{"formula": "SnB2O3F2", "sg": "P31m", "expt.": "band gap 5.1 eV (powder, UV-vis reflectance)", "xc": "r2SCAN+rVV10", "calculated electronic band gap [eV]": 4.99}
{"formula": "CaTa2S4", "sg": "Imm2", "xc": "r2SCAN", "calculated electronic band gap [eV]": 0.44}
{"formula": "MgGa2S4", "sg": "R-3m", "xc": "HSE06", "calculated electronic band gap [eV]": 2.29}
{"formula": "YInS2", "sg": "R-3m", "xc": "r2SCAN+rVV10", "calculated electronic band gap [eV]": 1.21}
{"formula": "PbTe", "sg": "P63/mmc", "expt.": "PbTe (rock salt, Fm-3m): band gap 0.19 eV (4 K, earlier experiment)", "xc": "HSE06", "calculated electronic band gap [eV]": 0.39}
{"formula": "Ba2CaWO6", "sg": "Fm-3m", "expt.": "Ba2CaWO6 (I4/m): band gap 3.6 eV (powder, diffuse reflectance)", "xc": "HSE06", "calculated electronic band gap [eV]": 4.32}
{"formula": "Sr2GaTaO6", "sg": "I4/m", "xc": "r2SCAN+rVV10", "calculated electronic band gap [eV]": 4.62}
{"formula": "Cs3S4I9", "sg": "P2", "xc": "HSE06", "calculated electronic band gap [eV]": 2.67}
{"formula": "TaO2F", "sg": "Cc", "expt.": "TaO2F (perovskite-type with empty A site, Pm-3m): band gap 4.1 eV (powder, diffuse reflectance)", "xc": "HSE06", "calculated electronic band gap [eV]": 4.72}
{"formula": "CsZnBr3", "sg": "R3m", "xc": "HSE06", "calculated electronic band gap [eV]": 4.17}
{"formula": "GeSiP2", "sg": "P3m1", "xc": "HSE06", "calculated electronic band gap [eV]": 0.77}
{"formula": "CuGaGe2P4", "sg": "Pc", "xc": "HSE06", "calculated electronic band gap [eV]": 1.27}